Simulation summary

| Compound | Space group | System | Theory | Remark | Result | lab value |
|---|---|---|---|---|---|---|
| La2Pt2O7 | Fd-3m | ion: Cu, by: interstitial | the learned potential PET-MAD (on structures that it relaxed and DFT didn't) | - | migration energy of interstitial copper from a machine-learned potential 1.75 eV; Em (Cu_i, 3D, MLIP) 1.75 eV | - |
| TlBe2F5 | P321 | - | r²SCAN | - | net magnetic moment μ 0.0 Bohr magnetons per atom | - |
| Ta3S2 | P2/c | - | r²SCAN | - | theoretical density 10.90 g cm⁻³; signed distance to the hull of all other phases (positive above) 35 meV atom⁻¹; E_coh 6.80 eV atom⁻¹; N(EF) 0.10 per eV per atom | - |
| ZnAl8As9 | Imm2 | (010) surface | r²SCAN | - | work function 5.7 eV | - |
| L12 Zr3Al | - | - | r²SCAN | - | theoretical density 5.96 g cm⁻³; signed distance to the hull of all other phases (positive above) -8 meV atom⁻¹; E_coh 5.47 eV atom⁻¹; N(EF) 0.69 per eV per atom | density 5.971 g/cm³ (X-ray density) |
| CuMgO2 | C2/m | - | r²SCAN | - | maximum local magnetic moment 0.66 μ_B; magnetic polarization J 0.00 T; ferromagnetic stabilization energy relative to the lowest competing magnetic order -8.2 meV per magnetic atom | - |
| HfV2 | I41/amd | - | r²SCAN | - | maximum local magnetic moment 1.08 μ_B; magnetic polarization J 0.00 T; absolute spin polarisation at the Fermi level 0.0 %; ferromagnetic stabilization energy relative to the lowest competing magnetic order -21 meV per magnetic atom | - |
| rubidium aluminum molybdate | R-3 | - | r²SCAN | - | atomic volume 16 Å^3/atom | - |
| CoNbO4 | C2/m | - | r²SCAN+rVV10 | - | atomic volume 12 Å^3/atom | volume 11.76 Å³/atom (diffraction) |
| PrPd2Ga | Pnma | - | r²SCAN | 4f moments left out | net magnetic moment μ 0.0 Bohr magnetons per atom | - |
| LuGa(010) | Cmcm | - | GGA-PBE | - | work function 3.1 eV | - |
| Ac2ZnGeO6 | Fm-3m | - | r²SCAN | - | atomic volume 12 Å^3/atom | - |